DFT results

Calculations on Ag2Mg4Ga2Se7S (Pm) with r²SCAN yield a theoretical bandgap of 2.14 eV.

Calculations on a (11-20)-oriented TaSiC2 surface (R3m) (film thickness 4.8 Å) with GGA-PBE yield a theoretical bandgap of 0.00 eV.

Calculations on a (10-10)-oriented 4H-SiC surface (P6_3mc) (8.0 Å slab, dangling bonds saturated with H) with PBE+D3 yield a theoretical bandgap of 2.75 eV. Experiment gives bulk SiC (4-layer polytype, P63mc) a band gap of 3.27 eV (optical).

Calculations on B3N2P (Imm2) with GGA-PBE yield a theoretical bandgap of 0.57 eV.